Calculated properties

monoclinic Ga₂GeSiO₇ (Cm), (010) slab, 4.1 Å thick film by DFT-LDA (remark: doubtful: it includes the strain energy of another functional's geometry) → surface energy per unit area 2.14 J/m2
monoclinic ordered In₀.₂Ga₀.₈Sb (Cm), Zn-for-Ga substitution (Zn(Ga)) (site 2 of 4), 1 of 12 replaced by PBEsol+D3(BJ) (remark: doubtful: it includes the strain energy of another functional's geometry) → ΔE_sub 0.61 eV
monoclinic Hf₂N₂O (C2/c), (001) slab, 9.6 Å thick film by DFT (r2SCAN) → surface energy per unit area 2.38 J/m2
Si3Ge3N8 (Pm) by PET-OMat-S (machine-learned potential) → V/N 11.6 Å3/atom
hexagonal dihafnium sulfide (Hf₂S) (P6₃/mmc), (101̄0) slab, 8.8 Å thick film by DFT (PBE) → work function 3.91 eV
monoclinic ordered Ge₀.₂₅Si₀.₇₅ (P2/m), neutral Si monovacancy (V(Si)) (next to 2 Ge and 2 Si), 32-atom cell, Si-rich growth conditions by TPSS (remark: doubtful: it includes the strain energy of another functional's geometry) → defect formation energy 2.72 eV
trigonal Al₂Cu (P3̄m1), (101̄0) slab, 7.4 Å thick film by DFT (PBEsol) (remark: doubtful) → DOS near EF (about ±0.2 eV) 0.313 states/eV per atom
cubic ordered Al₀.₇₅Ga₀.₂₅N (P4̄3m) by DFT (PBEsol) → V/N 10.7 Å3/atom
monoclinic RhMnS₄ (P2₁/c), (010) slab, 5.5 Å thick film by PET-OMat-S (machine-learned potential) → surface energy per unit area 0.75 J/m2
monoclinic ordered Hf₀.₅Zr₀.₅Cl₄ (P2) by PBE+D3(BJ) (remark: doubtful) → b 7.431 angstrom
rhombohedral PbBrI (R3m), ultrathin sheet, 2 monolayers by rev-vdW-DF2 (remark: doubtful) → ionization energy 6.55 eV
cubic Li₇Mg (Im3̄m) by DFT (PBEsol) (remark: doubtful) → mixing energy relative to Li and Mg in the Im3̄m structure -21.88 meV per atom
Rb2CaSnCl6 (R3), Sr substituting for Rb (site 1 of 2), 1 in 6 by DFT (PBE) → ⟨d⟩ from the doped site to its 6 NNs 2.930 angstrom, atomic volume change ΔΩ/Ω0 1.021 %
WMoSTe3 (P3m1), neutral S vacancy, 24-atom cell, from the pure elements by DFT-LDA (remark: doubtful: it includes the strain energy of another functional's geometry) → defect formation energy 4.48 eV
r-boron nitride, ultrathin sheet, 4 monolayers by DFT-LDA → computed E_gap 3.90 eV; vs experimental value: BN (R3m): optical gap 6.15 eV (film, 1 layer, 4 K, deep-UV reflectance contrast)
hexagonal WMoS₂Te₂ (P6̄m2), neutral S monovacancy (V(S)), periodic cell with 24 atoms by PBE+D3(BJ) (remark: doubtful) → total magnetization of the cell 0.274 μ_B, largest on-site spin moment 0.057 μ_B
tetragonal iridium dioxide (IrO₂) (P4₂/mnm), (100) slab, 9.1 Å thick film by BLYP → work function 5.99 eV
ScSbSeTe₂, ultrathin sheet by DFT (r2SCAN) (remark: doubtful) → conduction band minimum below the vacuum level 3.28 eV
monoclinic SnPtS₂Se₂ (Pm), ultrathin sheet, 1-layer-thick film by PET-MAD-S 1.6 (machine-learned potential) (remark: doubtful: it includes the strain energy of another functional's geometry) → E_f -0.44 eV per atom
trigonal ordered HgS₀.₅Se₀.₅ (P3m1), (112̄0) slab, 6.4 Å thick film by DFT (r2SCAN) → average distance from each atom to its closest neighbor 2.538 angstrom, film thickness t from the outermost nuclear positions 4.777 angstrom, closest atom–atom distance 2.444 angstrom
orthorhombic BST50 (BaSrTi₂O₆) (Amm2) by DFT (r2SCAN) → lattice parameter a 3.945 angstrom, b 7.899 angstrom, unit-cell edge length c 7.993 angstrom
orthorhombic W₂MoSi₆ (C222) by DFT (PBE) → E_f -0.32 eV per atom
InSb3Se3Te3, sheet by HSE06@PBE → computed maximum gap around the Fermi energy 0.869 eV, computed highest occupied to lowest unoccupied eigenvalue gap 0.869 eV
hexagonal Cu₃Sn (P6₃/mmc), (0001) slab, 4.2 Å thick film by DFT (r2SCAN) → surface energy per unit area 1.03 J/m2